Computed values

formula & space group & case & functional & result & experimental value \\
\hline
Sc₅Si₂Sb & Fmmm, #69 & point defect Lu_{Sc} (4-fold site), 1 of 20 replaced & PBEsol & D(E) averaged from about 0.4 eV below to about 0.4 eV above EF 1.195 states/eV per atom & - \\
Sr₂Zn₂GeSn & P6̄m2, #187 & point defect Al_{Ge}, 1 of 4 replaced & optB88-vdW & D(E) averaged from about 0.4 eV below to about 0.4 eV above EF 0.326 states/eV per atom & - \\
4H-plumbous iodide & - & freestanding sheet, 2L & HSE06@PBE & calculated min. direct gap 3.150 eV & PbI2 (P63mc): optical gap 2.58 eV (nanostructure, 3 layers, 3 nm, 4 K, exciton photoluminescence peak wavelength) \\
KReF6 & Fm-3m & - & r2SCAN & magnetic moment 0.25 μ_B/atom & - \\